DFT results

| formula | symmetry | system | method | mean atomic volume [A^3/atom] | experimental value |
|---|---|---|---|---|---|
| C15 ZrCo2 | Fd-3m | uniaxially strained by -0.8% along [001] | SevenNet-0 (machine-learned potential) | 13.8 | unstrained ZrCo2 (Fd-3m): volume = 13.89 Å³/atom (diffraction) |